Computed values

We ran SevenNet-l3i5 (machine-learned potential) on Sr2InBiO2Te3 (Cm) and found that its average volume per atom is 28.8 Å^3/atom.
When MgGe2 (I4/mmm) is calculated with PBEsol, the average volume per atom is 18.8 Å^3/atom.
We ran TM on MoAg (Pmma) and found that its electronic DOS in a window of about ±0.2 eV centered on the Fermi energy is 0.814 states/eV per atom and its Fermi velocity averaged over the Fermi surface is 3.861 10⁵ m/s.
When Te3P4 (R-3m) (using the Te3As4 cell parameters) is calculated with rev-vdW-DF2, the calculated bandgap is 0.00 eV.
When cubic perovskite barium metasilicate is calculated with rigid-ion Morse (force field), the lowest zone-centre optic mode frequency (negative when imaginary) is -219.4 1/cm.
When FePd2PtNi4 (Pmmm) is calculated with r2SCAN, the average volume per atom is 12.6 Å^3/atom.
When Ru7Ag (Fmm2) is calculated with PBEsol+DMFT, the maximum dynamically screened moment of a d shell in the paramagnetic state is 0.166 Bohr magnetons, the maximum short-time (τ = 0) d-shell moment is 1.592 Bohr magnetons and the ratio of the quasiparticle effective mass to the band mass is 1.218.
We ran r2SCAN+SOC on Y2AsTe (R-3m) (remark: doubtful: it includes the strain energy of another functional's geometry) and found that its formation energy per atom is -1.77 eV atom⁻¹.
We ran GW (G0W0 from r2SCAN) on Ga8TeSe4S3 (P3m1) (under biaxial strain of -2.4% in the (0001) plane, other dimensions fixed) and found that its calculated lowest direct bandgap is 1.465 eV.
We ran HSE06 on In5AlGa2PAs7 (Pm) (ε_biax = -3% in the (100) plane) and found that its average volume per atom is 24.9 Å^3/atom.
When Cd2PbSe2Te (P3m1) (using the Cd2HgSe2Te cell parameters) is calculated with HSEsol, the calculated bandgap is 1.07 eV.
We ran r2SCAN on CsRb3Gd4Te8 (R-3m) and found that its calculated bandgap is 1.43 eV.
We ran HSE06@PBE on HfSnO4 (Pmn21) (+2% uniaxial strain along [001]) and found that its calculated bandgap is 4.08 eV.
We ran HSE06 on Y2Sc2InN5 (Immm) and found that its calculated bandgap is 1.64 eV.
When CdZn3SnO6 (R3m) is calculated with SevenNet-0 (machine-learned potential), the elastic constant C44 is 31.17 GPa, the Poisson's ratio (Voigt–Reuss–Hill average) is 0.386, the polycrystalline longitudinal sound velocity is 5.338 km/s, the speed of sound (shear waves, polycrystal) is 2.297 km/s and the Debye temperature from elastic wave velocities is 327.2 K.
We ran HSE06 on Sr2CaAl7 (P-4m2) (remark: doubtful) and found that its electronic DOS in a window of about ±0.2 eV centered on the Fermi energy is 0.252 states/eV per atom.
We ran r2SCAN on SnIr3O8 (Immm) and found that its ρ_calc is 10.35 g/cc, its mean nearest-neighbour (NN) spacing is 1.979 Å, its a is 6.365 Å, its length of lattice vector b is 6.432 Å, its c-axis length is 6.455 Å and its average of the 6 shortest interatomic distances from the Sn site is 2.046 Å.
We ran LDA on TiPdGe (P-62m) (+2% uniaxial strain parallel to [1-100]) and found that its electronic DOS in a window of about ±0.2 eV centered on the Fermi energy is 0.516 states/eV per atom.
When MnO3Cl (Cmc21) is measured, a = 7.154, b = 10.083, c = 5.009 Å (single crystal, single-crystal X-ray diffraction, on the paper's own axes). When MnO3Cl (Cmc21) is calculated with HSE06+D3, the a is 7.304 Å, the length of lattice vector b is 10.30 Å, the c-axis length is 5.119 Å, the ρ_calc is 2.388 g/cc, the mean nearest-neighbour (NN) spacing is 1.657 Å and the minimum first-shell distance around Cl is 2.080 Å.
In experiments on Ag2Te (α, monoclinic, P21/c), the Debye temperature is 150 K (80 K). We ran PBEsol on silver telluride (Cmcm) and found that its isotropic shear modulus μ (Hill approximation) is 11.15 GPa, its Hill-averaged Young's modulus is 29.88 GPa, its Poisson's ratio (Voigt–Reuss–Hill average) is 0.340, its polycrystalline longitudinal sound velocity is 2.460 km/s, its speed of sound (shear waves, polycrystal) is 1.210 km/s and its Debye temperature from elastic wave velocities is 138.4 K.
When Mn2Co21B6 (Fm-3m) (ε_biax = +0.75% in the (001) plane) is calculated with PBEsol, the magnetic moment per atom is 0.87 μ_B/atom.
When Nd2InNO3 (I4mm) is calculated with HSE06, the calculated bandgap is 2.34 eV.
We ran r2SCAN on TiIrNi2Ge2 (P4mm) and found that its bulk modulus B is 194 GPa.
We ran LDA on Ag2TcF6 (P-3m1) and found that its calculated bandgap is 0.00 eV.
When LaLu2TaO7 (Cmcm) is calculated with PBEsol, the average volume per atom is 13.2 Å^3/atom.
We ran PBEsol+DMFT on MnRh2Al4 (P4/mmm) and found that its maximum dynamically screened moment of a d shell in the paramagnetic state is 2.011 Bohr magnetons and its maximum short-time (τ = 0) d-shell moment is 2.610 Bohr magnetons.
We ran LDA on RhGa (P213) (ε_biax = -1% in the (001) plane) and found that its calculated bandgap is 0.00 eV.
We ran MACE-MPA-0 (machine-learned potential) on Ni4SnSi3 (Cmm2) (remark: doubtful: it relaxed to a cell whose proportions differ from the given one's by over 8%) and found that its average volume per atom is 12.8 Å^3/atom.
When PbGeTeO6 (P312) is calculated with r2SCAN, the bulk modulus B is 117 GPa.
We ran GAM on LaAu2Zn2 (I4/mmm) and found that its average volume per atom is 22.9 Å^3/atom.
We ran PBEsol+DMFT on MnFeCo3PtNi2 (P2/m) (ε_biax = +3.6% in the (001) plane) and found that its maximum dynamically screened moment of a d shell in the paramagnetic state is 3.406 Bohr magnetons and its maximum short-time (τ = 0) d-shell moment is 3.603 Bohr magnetons.
When CTe2 (Pbcn) (+2.4% biaxial strain in the (001) plane) is calculated with TASK, the calculated lowest direct bandgap is 1.823 eV.